First-principles data

- TlAsTe₂ (space group P3̄m1, trigonal): r²SCAN+rVV10 net spin moment 0.00 μB per atom
- LuLa₂Si₂ (space group P4/mbm, tetragonal): r2SCAN density ρ 6.42 g/cm³, decomposition energy (negative if stable) -6 meV atom⁻¹, atomization energy per atom 5.06 eV atom⁻¹, D(EF) 0.72 per eV per atom
- PbS₂O₇ (space group P1̄, triclinic): an optimally tuned hybrid (PBE-based, with a spin-orbit correction) computed optimally tuned hybrid-functional separation between the lowest direct gap and the fundamental gap 0.14 eV
- MoCl3 (space group Fddd), transition: Néel: r²SCAN+U+rVV10 fit to orders, Monte Carlo Néel temperature from energy mapping 58 K
- PdK₂S₂ (space group Immm, orthorhombic): HSEsol computed smallest valence-to-conduction band separation at the same k-point 2.83 eV, density ρ 3.52 g/cm³, decomposition energy (negative if stable) -69 meV atom⁻¹
- Sn₃Hf₄Te₃S₈ (space group P3, trigonal): HSE06 computed smallest valence-to-conduction band separation at the same k-point 0.36 eV
- Cs3CuO3 (space group P63/m): r²SCAN+rVV10 computed smallest valence-to-conduction band separation at the same k-point 0.92 eV
- SnAu₂HgSe₄ (space group I222, orthorhombic): r²SCAN+rVV10 formation enthalpy -0.20 eV atom⁻¹
- SnCs₂O₂Se (space group Cmcm, orthorhombic): r²SCAN+rVV10 net spin moment 0.00 μB per atom
- RuMnLa₂Ge₂ (space group P4/nmm, tetragonal): r2SCAN density ρ 7.14 g/cm³, decomposition energy (negative if stable) 32 meV atom⁻¹, atomization energy per atom 4.89 eV atom⁻¹, D(EF) 0.54 per eV per atom
- BiI₃ (space group P6₃/m, hexagonal): PBE formation enthalpy -0.41 eV atom⁻¹; vs experimental value: BiI3 (R-3): formation enthalpy = -150 kJ/mol (at 298 K)
- Co₂BiLaO₆ (space group P4mm, tetragonal): r²SCAN+U maximum local magnetic moment 2.76 Bohr magnetons, μ_0M_s 0.00 T, energy advantage of parallel spin alignment over the best alternative arrangement -198 meV per magnetic atom
- AlZnCu₃Ca₃ (space group Cmc2₁, orthorhombic): r2SCAN formation enthalpy -0.19 eV atom⁻¹
- CsCuZrSe3 (space group Cmcm): r2SCAN density ρ 5.36 g/cm³, atomization energy per atom 4.32 eV atom⁻¹
- Be₂Co₄NbSi₂ (space group P4/nmm, tetragonal): r2SCAN volume per atom 10.5 A^3/atom
- Li₅Te₂Br (space group P3m1, trigonal): HSEsol volume per atom 23.2 A^3/atom
- AgSnSe2 (space group R-3m): r²SCAN+rVV10 density ρ 7.04 g/cm³, decomposition energy (negative if stable) -14 meV atom⁻¹, atomization energy per atom 3.37 eV atom⁻¹, D(EF) 0.23 per eV per atom; vs experimental value: AgSnSe2 (cubic, Fm-3m): density = 6.98 g/cm³ (X-ray density)
- Au₃Rb₃As₂ (space group R3̄m, rhombohedral): r2SCAN formation enthalpy -0.58 eV atom⁻¹
- Cs4Cr6S7 (space group Pm): r²SCAN+rVV10 net spin moment 0.00 μB per atom
- V₃LiO₄ (space group I4/mmm, tetragonal): r²SCAN+rVV10 volume per atom 9.0 A^3/atom
- NbMgNa₃O₅ (space group C2/m, monoclinic): r2SCAN volume per atom 11.3 A^3/atom
- VLa₂KS₅ (space group I4/mcm, tetragonal): PBE maximum local magnetic moment 1.37 Bohr magnetons, μ_0M_s 0.00 T, abs(P(EF)) 0.0 %, energy advantage of parallel spin alignment over the best alternative arrangement -1 meV per magnetic atom
- Co₄Fe₃Ti (space group Im3̄m, cubic): r2SCAN formation enthalpy -0.24 eV atom⁻¹
- P₄S₅I₂ (space group P1, triclinic): r²SCAN+rVV10 density ρ 2.77 g/cm³, decomposition energy (negative if stable) 95 meV atom⁻¹, atomization energy per atom 3.04 eV atom⁻¹
- GeP₂S (space group Pmn2₁, orthorhombic): r²SCAN+rVV10 formation enthalpy -0.11 eV atom⁻¹
- ZrHfSr₂O₆ (space group I4/m, tetragonal): PBE density ρ 6.38 g/cm³, decomposition energy (negative if stable) 9 meV atom⁻¹, atomization energy per atom 6.76 eV atom⁻¹
- Mo₂TiC₂ (space group Pnma, orthorhombic): PBEsol volume per atom 11.3 A^3/atom
- Ca₉Na (space group P4/mmm, tetragonal): r2SCAN formation enthalpy 0.01 eV atom⁻¹
- CrLaSe₃ (space group Cmcm, orthorhombic): r2SCAN maximum local magnetic moment 2.94 Bohr magnetons, μ_0M_s 0.30 T, energy advantage of parallel spin alignment over the best alternative arrangement 2.7 meV per magnetic atom
- WLaBaLiO₆ (space group R3, rhombohedral): r2SCAN formation enthalpy -2.97 eV atom⁻¹
- Ru₂Sc₃Si₃ (space group P6₃/mcm, hexagonal): r2SCAN volume per atom 16.0 A^3/atom
- PdMnF₄ (space group Cmmm, orthorhombic): r²SCAN+U formation enthalpy -2.19 eV atom⁻¹